Calculated properties

When a neutral Zn vacancy defect (Vac_{Zn}) (site 1 of 3) in CdZn₃S₄ [P3m1] (32-atom host supercell) is calculated with WC, the calculated max. energy gap near E_F is 1.446 eV and the calculated HOMO-LUMO gap is 0.000 eV. When Cd0.25Zn0.75S (alloy, P63mc) is measured, the band gap is 3.2 eV (film, optical absorption).
When Sb₄S₃Te₃ [P1] is calculated with PBE0@PBE, the calculated max. energy gap near E_F is 1.145 eV and the calculated HOMO-LUMO gap is 1.145 eV.
When a sheet of Bi3SbTe6 is calculated with rSCAN, the calculated max. energy gap near E_F is 1.063 eV and the calculated HOMO-LUMO gap is 1.063 eV.
When In-site Sn (Sn_{In}) (site 1 of 2) in ZnIn₂S₄ [I4̄] (25% Sn substitution) is calculated with PBEsol, the calculated max. energy gap near E_F is 0.864 eV and the calculated HOMO-LUMO gap is 0.000 eV. Experimentally, undoped ZnIn2S4 (hexagonal layered, P63mc) has a band gap of 2.29 eV (powder, UV-Vis diffuse reflectance).
When Si-site Ge (Ge_{Si}) in Mg₂Si [Fm3̄m] (sublattice concentration 1/8) is calculated with r²SCAN, the calculated max. energy gap near E_F is 0.374 eV and the calculated HOMO-LUMO gap is 0.374 eV. As measured, undoped Mg2Si (antifluorite, Fm-3m) has a band gap of 0.77 eV (0 K).
We ran PBE+D3(BJ) on a neutral O vacancy (site 2 of 2) in SiO2 [Fddd] (36-atom cell) and found that its calculated max. energy gap near E_F is 5.330 eV and its calculated HOMO-LUMO gap is 5.330 eV. Experiment gives undoped SiO2 (amorphous, fused silica) a band gap of 8.9 eV.
When GeSi2N4 [Cc] is calculated with PBE+D3(BJ), the calculated max. energy gap near E_F is 3.448 eV and the calculated HOMO-LUMO gap is 3.448 eV.
When HgZnS₂ [P3m1] is calculated with PBE0@PBE, the calculated max. energy gap near E_F is 2.314 eV and the calculated HOMO-LUMO gap is 2.314 eV.
When a neutral O vacancy (site 4 of 5) in SrTiGeO5 [P21/c] (32-atom cell) is calculated with PBEsol, the calculated max. energy gap near E_F is 2.565 eV and the calculated HOMO-LUMO gap is 0.000 eV.
When Mg-site Cu (Cu_{Mg}) in CdMg₂O₃ [I4̄m2] (25% Cu substitution) is calculated with HSE06, the calculated max. energy gap near E_F is 2.329 eV, the calculated HOMO-LUMO gap is 2.329 eV, the net spin magnetic moment per cell is 1 Bohr magnetons and the maximum atom-resolved spin moment is 0.757 Bohr magnetons.
We ran HSE06 on Sn₄S₇Se [P3m1] and found that its calculated max. energy gap near E_F is 1.395 eV and its calculated HOMO-LUMO gap is 1.395 eV.
We ran r²SCAN on MnHg₂S₃ [I4̄m2] and found that its calculated max. energy gap near E_F is 0.555 eV and its calculated HOMO-LUMO gap is 0.555 eV.
When KPt₂S₃ [R3̄m] is calculated with HSE06@PBE, the calculated max. energy gap near E_F is 2.118 eV and the calculated HOMO-LUMO gap is 2.118 eV.
We ran HSE06 on C-site B (B_{C}) in SiCO₄ [C222₁] (sublattice concentration 1/4) and found that its calculated max. energy gap near E_F is 7.577 eV, its calculated HOMO-LUMO gap is 0.674 eV, its net spin magnetic moment per cell is 0.988 Bohr magnetons and its maximum atom-resolved spin moment is 0.200 Bohr magnetons.
We ran HSE06 on Te-site As (As_{Te}) in a sheet of GaTe (sublattice concentration 1/18) and found that its calculated max. energy gap near E_F is 1.560 eV, its calculated HOMO-LUMO gap is 0.392 eV and its maximum atom-resolved spin moment is 0.205 Bohr magnetons.
When neutral antisite Zn on the Mg sublattice (Zn_{Mg}) in MgCdZnO₃ [P3m1] (24-atom host supercell) is calculated with HSE06@PBE, the calculated max. energy gap near E_F is 2.102 eV and the calculated HOMO-LUMO gap is 2.102 eV.